GaSn2Sb in I-42d was studied in MS-B86bl, where its density of states within about 0.2 eV of the Fermi energy equals 0.045 states/eV per atom.
Within DFT-PBEsol, BaGaAl in P-6m2 is found to have a wavenumber of the lowest-lying optical phonon at the Brillouin zone centre (negative if imaginary) of 85.59 cm-1.
The (0 1 0) facet of Y6Rh5Pd in Cmmm (slab thickness = 7.2 Å) was studied in hybrid DFT (HSE06), where its E_vac − E_F equals 3.53 eV.
Within hybrid DFT (HSE06), nickel replacing sulfur (NiS) in gallium monosulfide in R-3m (1 in every 14 substituted) is found to have a calculated width of the largest electronic gap close to E_F of 1.801 eV and a calculated gap between the highest occupied and lowest unoccupied levels of 1.801 eV. When GaS (3-layer polytype, R-3m) is measured, the band gap is 2.55 eV (film, room-temperature photoluminescence).
Within DFT-PBEsol, Mn4PdNi5 in Pmmm is found to have a net magnetization of 1.68 μB per atom.
Within TASK, lutetium replacing barium (LuBa) in tetragonal barium tungsten oxide (1 in every 4 substituted) (remark: doubtful) is found to have a total spin moment m_s of the cell of 1 μ_B.
The (1 0 0) facet of Pd3Se in I-4 (slab thickness = 12.6 Å) was studied in hybrid DFT (HSE06) (remark: doubtful: the cells may differ in a second way, such as a distortion that only some of them made, so their differences needn't come from the stated change), where its E_vac − E_F equals 5.16 eV.
The (1 0 0) facet of TiNb4 in C2/m (slab thickness = 6.7 Å) was studied in hybrid DFT (HSE06) (remark: doubtful: it includes the strain energy of another functional's geometry), where its surface energy γ equals 2.57 J m⁻².